According to PET-OMat-S (machine-learned potential), LaPtInSi2 (Pmm2, no. 25) has a volume of 20.5 Å³/atom.
At the hybrid DFT (HSE06) level, ZnHfSi2O7 (C2, no. 5) shows a calculated band gap of 6.02 eV.
According to DFT (LDA), Cr3Co3Ir2 (P-6m2, no. 187) ((0001) in-plane biaxial strain of +1.6%, no out-of-plane cell relaxation) has a mean distance to the nearest neighbour of 2.480 Å, a shortest distance from Co to its first shell of neighbours of 2.465 Å and a longest distance from Co to its first shell of neighbours of 2.655 Å.
According to DFT (PBE), SrFe5P3 (Cmcm, no. 63) has a largest spin moment on one atom of 2.360 μB.
Measurements on unstrained NiCr2O4 (Fd-3m) find a volume of 10.24 Å³/atom (302 K, diffraction). According to rigid-ion Morse (force field), spinel nickel chromite (Fd-3m, no. 227) (+4.5% isotropic strain within the (001) plane) has a volume of 10.8 Å³/atom.
At the PET-OMat-S (machine-learned potential) level, ordered Ga0.5Al0.5N (P3m1, no. 156) (P3m1-type order, 17% pairs of dissimilar atoms) shows an energy relative to the P3m1 order with 33% unlike pairs of -0.425 meV/atom.
According to DFT (LDA), NbTiSi2 (Cmmm) (remark: doubtful: it includes the strain energy of another functional's geometry) has a formation energy of -0.48 eV/atom.
At the DFT (r2SCAN) level, PtPdSi2 (Pmn21, no. 31) (+2% isotropic strain within the (010) plane) shows a lattice constant a of 3.635 Å, a lattice constant b of 5.496 Å, a lattice constant c of 6.135 Å, a density of 9.692 g/cm³, a mean distance to the nearest neighbour of 2.425 Å and a shortest distance from Pd to its first shell of neighbours of 2.412 Å.
According to DFT (r2SCAN), K2Fe2O3 (I213, no. 199) has a magnetic moment of 0.00 μB/atom.
At the HSE06@PBE level, Sr3HfZr2O9 (P4/mmm, no. 123) ([001] axis strained uniaxially by -1%) shows a calculated band gap of 5.24 eV.
According to DFT (r2SCAN), Sr2Fe7F18 (P-1, no. 2) has a magnetic moment of 0.15 μB/atom.
At the PET-OMat-S (machine-learned potential) level, Sn4S2SeTe (C2/m, no. 12) (+1% isotropic strain within the (100) plane) shows an energy relative to the unstrained cell of 0.880 meV/atom and a mean in-plane stress, positive in tension of 0.519 GPa.
Experimentally, BiFeO3 (R3c) has an ordered moment of 3.8 μB (for Fe, approximate). At the revPBE level, cubic perovskite BFO shows a density of states within about 0.2 eV of the Fermi level of 0.473 states/eV per atom, a spin polarisation near the Fermi level of -51.02 %, a largest spin moment on one atom of 3.110 μB and an energy relative to the Pnma structure of 111.1 meV/atom.
At the DFT (PBEsol) level, InGaAl2O6 (R32, no. 155) (R32-type order, 0% pairs of dissimilar atoms) shows a volume of 9.9 Å³/atom.
Measurements on ZrC (B1, Fm-3m) find a Young's modulus of 400 GPa. Measurements on ZrC (NaCl type, Fm-3m) find a shear modulus of 165 GPa. Measurements on ZrC (cubic, Fm-3m) find a Poisson's ratio of 0.196 (293 K, polycrystal average from single-crystal data). At the PET-OMat-S (machine-learned potential) level, zinc-blende zirconium monocarbide (F-43m, no. 216) shows a shear modulus (Hill average) of 41.28 GPa, a Young's modulus (Hill average) of 112.3 GPa, an elastic constant C11 of 170.2 GPa, an elastic constant C12 of 116.3 GPa, an elastic constant C44 of 54.95 GPa and a Poisson's ratio (Hill average) of 0.361.
According to DFT (PBE), SnSi3 (P-4m2) has a volume of 23.9 Å³/atom.
According to DFT (PBE), B2 AlPd ([110] axis strained uniaxially by +1.6%) has a density of states within about 0.2 eV of the Fermi level of 0.328 states/eV per atom, an energy relative to the unstrained cell of 1.554 meV/atom and a uniaxial stress, positive in tension of 2.231 GPa.
According to DFT (LDA), Co2Si (Fm-3m) has a density of states within about 0.2 eV of the Fermi level of 1.394 states/eV per atom, a mean Fermi velocity of 3.070 10⁵ m/s, a spin polarisation near the Fermi level of -17.45 % and a largest spin moment on one atom of 0.126 μB.
According to PET-OMat-S (machine-learned potential), alpha-zirconium (P63/mmc, no. 194) has a lowest optical phonon at the zone centre (negative if imaginary) of 59.00 cm⁻¹.
According to PBE0@PBE, ordered LiCl0.75Br0.25 (C2/m, no. 12) (-1.2% isotropic strain within the (010) plane) has a calculated band gap of 7.77 eV.
At the DFT (PBEsol) level, scandium niobate (Cmmm, no. 65) shows an electron effective mass of 0.83 m_e.
As measured, NbRh (P4/mmm) has a volume of 15.38 Å³/atom (diffraction). At the optB88-vdW level, NbRh (P4/mmm, no. 123) shows a volume of 16.0 Å³/atom.
At the DFT (PBEsol) level, HfZrSi2O8 (I-4m2) shows a lattice constant a of 6.590 Å, a lattice constant c of 5.973 Å, a density of 5.812 g/cm³, a mean distance to the nearest neighbour of 1.713 Å, a shortest distance from Si to its first shell of neighbours of 1.632 Å and a longest distance from Si to its first shell of neighbours of 1.633 Å.
At the DFT (PBE) level, KLaTi2O6 (P4/mmm, no. 123) (-0.8% isotropic strain within the (001) plane) (remark: doubtful) shows an electron effective mass of 0.63 m_e.